C10H15N3O8 (P1, No. 1) by rVV10 → mean atomic volume 8.5 Å3/atom; vs experiment: volume = 8.78 Å³/atom (291 K, diffraction)
intermetallic TiTaIrRu5 (Pmm2, No. 25), at the lattice parameters of TiTaIrCo5 by DFT-HSE06 → DOS near EF (about ±0.2 eV) 0.691 states/eV per atom
InAl3P2SbAs (Cm), -2% biaxial strain in the (100) plane by DFT-r2SCAN (remark: doubtful) → electron band mass 0.33 m₀
lanthanum palladium arsenide La2PdAs2 (P63/mmc, No. 194) by DFT-PBEsol → reflectance R at λ = 589 nm 38.67 %, n(589 nm) 3.476, imaginary part of the refractive index at 589 nm 1.623, n(193 nm) 1.678, imaginary part of the refractive index at 193 nm 2.298
SiSn (F-43m, No. 216), +0.75% (111) biaxial strain by evGW0@r²SCAN → calculated band gap Eg 0.95 eV
ZrTa3Si2C6 (P3m1, No. 156) by PET-OMAD-S (machine-learned potential) → formation energy 0.02 eV per atom
In5AsSb4 (R-3m, No. 166) by DFT-r2SCAN → formation energy -0.06 eV per atom
titanium cobalt silicide TiCo2Si6 (P-3m1, No. 164) by LAK (remark: doubtful: it includes the strain energy of another functional's geometry) → formation energy -0.18 eV per atom
C4H12F4O2Se2Sn2 (P-1, No. 2), P = 2 GPa by rVV10 → frequency of the lowest Γ-point optical mode (negative values denote imaginary frequencies) 61.29 cm^-1
layered perovskite K2SrTa2O7, -2% strain applied along the [110] axis by DFT-PBEsol → mean atomic volume 14.1 Å3/atom; vs experiment: unstrained K2SrTa2O7 (I4/mmm): volume = 14.42 Å³/atom (diffraction)
strontium copper nickel phosphide Sr2CuNi3P4 (P-4m2, No. 115) by PET-OMat-S (machine-learned potential) → C44 75.45 GPa, VRH Poisson's ratio 0.253, polycrystalline P-wave velocity 5.556 km s⁻¹, shear sound speed (polycrystalline) 3.195 km s⁻¹, Debye temperature from elastic constants 420.6 K
SrCaCr2O8 (I-4m2) by SCAN+rVV10 → mean atomic volume 14.4 Å3/atom